Calculated properties

[HSE06] RbKAlF5 (space group Pmmm, No. 47), +3% shear deformation between [010] and [100]: theoretical E_g^dir = 8.498 eV
[r2SCAN] TiNiAs (space group P63/mmc, No. 194), keeping the HfNiAs lattice: lowest ω_opt(Γ) (< 0 if imaginary) = -35.99 cm^-1
[PBEsol] Co4ZrTaSi4 (space group Cmmm, No. 65): average volume per atom = 12.8 Å³/atom
[r2SCAN] BaYB2O6 (space group R-3, No. 148): theoretical band gap E_g = 0.00 eV
[PBEsol] Ag2SbS3 (space group Imm2, No. 44): average volume per atom = 22.9 Å³/atom
[PBEsol] Cd2SeTe (space group I-42d, No. 122): average volume per atom = 31.0 Å³/atom
[LDA] InAl5Sb6 (space group C222, No. 21): average volume per atom = 29.2 Å³/atom
[r2SCAN] Ti2SiGe (space group Pmmm, No. 47): unit cell dimension a = 3.650 angstrom, length of lattice vector b = 3.764 angstrom, c-axis lattice parameter = 4.439 angstrom, ρ = 5.348 g cm⁻³, mean nearest-neighbor separation = 2.622 angstrom
[BEEF-vdW] MoF5 (space group C2/c): heat of formation = -2.50 eV/atom; vs lab value: MoF5 (C2/m): formation enthalpy = -2.392 eV/atom
[PBEsol] V2CO (space group R3m, No. 160) (remark: without LO-TO splitting): highest phonon wavenumber at q = 0 (without LO–TO splitting) = 719 cm^-1
[PBEsol] Hg2Be3S4Se (space group R3m, No. 160): C44 = 25.15 GPa, Voigt-Reuss-Hill Poisson ratio ν_VRH = 0.324, polycrystalline longitudinal elastic wave velocity v_l = 4.372 km/s, polycrystalline shear wave velocity = 2.229 km/s, Debye temperature from elastic constants = 280.6 K
[rigid-ion Morse (force field)] Ba4SiGeO8 (space group Pmn21, No. 31): average volume per atom = 17.0 Å³/atom
[LDA] MoRuGe (space group P-6m2, No. 187): mean density of states in a window of roughly ±0.2 eV centred on E_F = 0.359 states/eV per atom, mean carrier speed at the Fermi energy = 5.350 10⁵ m/s
[LDA] cinnabar-type HgO, ε_[0001] = +1.6%, uniaxial: average volume per atom = 15.4 Å³/atom; vs lab value: unstrained HgO (Imm2): volume = 16.13 Å³/atom (diffraction)
[r2SCAN] PtAlF6 (space group C2/m, No. 12) (remark: doubtful: it includes the strain energy of another functional's geometry): heat of formation = -2.42 eV/atom
[r2SCAN] KNaLiP (space group R3m, No. 160): electron effective mass m* = 0.18 m0